Computed values

According to r2SCAN+rVV10, TlGa5Te8 (P2) has an E$_f$ of -0.36 eV per atom.
At the DFT-r2SCAN level, Ca$_2$Mg(CO$_3$)$_3$ (P2$_1$2$_1$2$_1$) shows an E$_f$ of -2.33 eV per atom.
According to DFT-r2SCAN, Mg2CoH6 (P42/mnm) has an E$_f$ of -0.12 eV per atom.
According to DFT-r2SCAN, Cu$_5$S$_2$Cl$_3$ (Cm) has an E$_f$ of -0.48 eV per atom.
According to DFT-r2SCAN, Sc$_4$TaV$_3$Ir$_8$Sb$_8$ (P-4) has an E$_f$ of -0.83 eV per atom.
Experimentally, NbS2 (phase not stated) has a formation enthalpy of -356 kJ/mol (298.15 K). At the optB86b-vdW level, 2H-NbS$_2$ shows an E$_f$ of -1.14 eV per atom.
According to DFT-r2SCAN, ZnSb$_2$ (Pbca) has an E$_f$ of -0.10 eV per atom.
In experiments on Ni2SiO4 (Fd-3m), the formation enthalpy is -1390 kJ/mol (powder, 298.15 K). According to DFT-r2SCAN, gamma-Ni$_2$SiO$_4$ has an E$_f$ of -1.96 eV per atom.